[r2SCAN meta-GGA] Li2SiF6 (P-31m): D_calc = 3.226 g/cc, mean nearest-neighbour (NN) spacing = 1.770 Å, cell parameter a = 4.678 Å, lattice parameter c = 4.236 Å, ⟨d⟩ from the Si site to its 6 NNs = 1.703 Å [expt.: Li2SiF6 (hexagonal, P321): density 2.8 g/cm³]
[GFN1-xTB (tight binding)] 2H-InAs (remark: without LO-TO splitting): highest phonon wavenumber at q = 0 (without LO–TO splitting) = 232 cm-1 [expt.: InAs (P63mc): highest zone-centre phonon 217.2 cm⁻¹ (nanostructure, 78 K, Raman scattering)]
[DFT (PBEsol)] Ru3NiAl4 (Pmmm): electronic density of states near the Fermi level (within about 0.2 eV) = 0.541 states/eV per atom
[PET-OMat-S (machine-learned potential)] ZrTi2Pt3Si3 (P3m1), +1% biaxial strain in the (0001) plane: E(ε) − E(0) = 3.091 meV atom⁻¹, mean in-plane stress (negative in compression) = 2.757 GPa
[GW (G0W0@r²SCAN)] NaIn2GaI4 (P2/m): calculated direct band gap = 2.477 eV
[r²SCAN0] BaLaScHfO6 (R3) (remark: doubtful: it includes the strain energy of another functional's geometry): excess enthalpy over a mechanical mixture of R3 BaLa2HfO6 and R3 BaSc2HfO6 = -15.07 meV atom⁻¹
[PET-OMat-S+D3(BJ) (machine-learned potential)] ZrSiC2 (P3m1): min. optical phonon freq. at Γ (imag. as negative) = 146.4 cm-1
[r2SCAN meta-GGA] AlCu3 (Pmmm): V/N = 12.1 Å³/atom